First-principles data

1. AuCl3 in P21/c: vdW-DF3-opt2 heat of formation -0.42 eV per atom; vs measured: formation enthalpy = -118.4 kJ/mol (298 K)
2. BaLa2In2S7 in Pbam: HSE06+D3 heat of formation -1.84 eV per atom
3. K4Ge(P2S6)2 in C2/c: BEEF-vdW heat of formation -0.71 eV per atom
4. rutile ZnF2 in P42/mnm: B3LYP heat of formation -2.60 eV per atom; vs measured: formation enthalpy = -176 kcal/mol, or -2.54 eV/atom (rutile)
5. Sr2Si5N8 in Pmn21: PBEsol heat of formation -1.31 eV per atom
6. RbInS2 in C2/c: revPBE+D3 heat of formation -1.01 eV per atom
7. B33 HfPt: r2SCAN heat of formation -1.22 eV per atom; vs measured: formation enthalpy = -226 kJ/mol, or -1.171 eV/atom (experimental value quoted from Gachon et al.)
8. ZnSeO3 in Pbca: optB88-vdW heat of formation -1.21 eV per atom; vs measured: ZnSeO3 (α): formation enthalpy = -636.8 kJ/mol (298 K, approximate, derived from dissolution enthalpy, acid solution calorimetry)
9. CsCl-type TlI in Pm-3m: r2SCAN0 heat of formation -0.80 eV per atom; vs measured: TlI (Cmcm): formation enthalpy = -124.3 kJ/mol (298 K)
10. CaZnOS in P63mc: PBE0 heat of formation -2.00 eV per atom
11. monoclinic ZnWO4: HSE06 heat of formation -1.96 eV per atom; vs measured: formation enthalpy = -1231 kJ/mol, or -2.126 eV/atom (298 K, Kubaschewski's thermochemical tables)
12. hexagonal WC in P-6m2: vdW-DF3-opt2 heat of formation -0.23 eV per atom; vs measured: formation enthalpy = -40.2 kJ/mol, or -0.208 eV/atom (298 K)
13. Cu3CdTi4O12 in Im-3: B3LYP heat of formation -2.32 eV per atom
14. rocksalt CaSe in Fm-3m: vdW-DF2 heat of formation -2.17 eV per atom; vs measured: formation enthalpy = -88 kcal/mol (298 K)
15. CeOs4P12 in Im-3: r2SCAN heat of formation -0.71 eV per atom
16. rocksalt CaS, on the r2SCAN structure: RPA heat of formation -2.46 eV per atom; vs measured: formation enthalpy = -482 kJ/mol, or -2.5 eV/atom (cubic)
17. defect chalcopyrite HgGa2S4: r2SCAN heat of formation -0.68 eV per atom
18. cubic Laves phase CeAl2: HSE06+D3 heat of formation -0.64 eV per atom; vs measured: formation enthalpy = -39 kcal/mol, or -0.564 eV/atom (298 K)
19. PrPt in Pnma: PBEsol heat of formation -1.04 eV per atom; vs measured: PrPt (Cmcm): formation enthalpy = -206.9 kJ/mol (298 K, high temperature calorimetry)
20. foordite (SnNb2O6): r2SCAN heat of formation -2.60 eV per atom
21. Tl4Nb2S11 in P-1: HSEsol heat of formation -0.62 eV per atom
22. CuCd(SeO3)2 in P21/c: B3LYP heat of formation -0.91 eV per atom
23. CoCr2O4 spinel: PBE heat of formation -1.65 eV per atom; vs measured: formation enthalpy = -1432.2 kJ/mol (spinel, 298 K)
24. B2 ZrRu in Pm-3m: MS2 heat of formation -0.70 eV per atom; vs measured: formation enthalpy = -150 kJ/mol (calorimetry)